## Ni2 S1 Se1 (P-6m2)
DFT-PBE results
average volume per atom: 14 Å³/atom

## spinel magnesium thioindate
DFT-PBE results
average volume per atom: 23 Å³/atom
experiment: volume = 21.80 Å³/atom (diffraction)

## FeRu3 (Pm-3m)
PET-OMat-S (machine-learned potential) results
average volume per atom: 13 Å³/atom

## Hg2 Mg1 (I4/mmm)
PET-OMat-S (machine-learned potential) results
average volume per atom: 23 Å³/atom
experiment: volume = 21.60 Å³/atom (diffraction)

## normal spinel magnesium aluminium oxide
rigid-ion Morse (force field) results
average volume per atom: 9 Å³/atom
experiment: volume = 9.87 Å³/atom (diffraction)

## β-elemental tin
DFT (r2SCAN) results
average volume per atom: 28 Å³/atom
experiment: volume = 27.06 Å³/atom (298 K, diffraction)

## TaNbSb2O10 (P1)
MACE-MPA-0 (machine-learned potential) results
average volume per atom: 12 Å³/atom

## ilmenite-type calcium metastannate
SevenNet-0 (machine-learned potential) results
average volume per atom: 14 Å³/atom
experiment: volume = 13.29 Å³/atom (diffraction)

## Co2 Hf1 Si2 (I4/mmm)
PET-OMat-S (machine-learned potential) results
average volume per atom: 13 Å³/atom

## α-quartz SiO2 (P3221)
DFT-PBEsol results
average volume per atom: 13 Å³/atom
experiment: volume = 12.56 Å³/atom (298 K, diffraction)

## diamond cubic Si (Fd-3m)
DFT-PBE results
average volume per atom: 20 Å³/atom
experiment: volume = 20.02 Å³/atom (298 K, diffraction)

## Bi1 Ga1 O2 Sr6 (P4/mmm)
DFT-PBE results
average volume per atom: 28 Å³/atom

## Al2 Ga2 Sr1 (I4/mmm)
DFT-PBE results
average volume per atom: 22 Å³/atom

## As1 Ga1 In1 P1 (R3m)
DFT-PBE results
average volume per atom: 25 Å³/atom

## Ba1 Fe2 S3 (Cmcm)
DFT-PBE results
remark: doubtful
average volume per atom: 20 Å³/atom
experiment: volume = 21.70 Å³/atom (diffraction)

## Ag1 Al1 Ga5 Hf4 Zn1 (P-1)
DFT-PBEsol results
average volume per atom: 17 Å³/atom

## Mo1 W6 (C2/m)
DFT-PBEsol results
average volume per atom: 16 Å³/atom

## MoAl5 (P6322)
DFT-PBEsol results
average volume per atom: 15 Å³/atom
experiment: volume = 15.43 Å³/atom (diffraction)

## TiSi2O6 (C2)
DFT-PBE results
average volume per atom: 15 Å³/atom

## Co3 Fe2 (I4/mmm)
MEAM (force field) results
average volume per atom: 12 Å³/atom

## In1 N3 Sc2 (P3m1)
PET-MAD-S 1.6 (machine-learned potential) results
average volume per atom: 15 Å³/atom

## Al1 In1 O3 (P6_3/mmc)
DFT-PBEsol results
average volume per atom: 11 Å³/atom

## InSb (Pa-3)
PET-OMat-S (machine-learned potential) results
average volume per atom: 33 Å³/atom
experiment: InSb (F-43m): volume = 33.98 Å³/atom (diffraction)

## sodium yttrium sulfide (NaYS2) (R-3m)
DFT (r2SCAN) results
average volume per atom: 23 Å³/atom
experiment: volume = 22.49 Å³/atom (302 K, diffraction)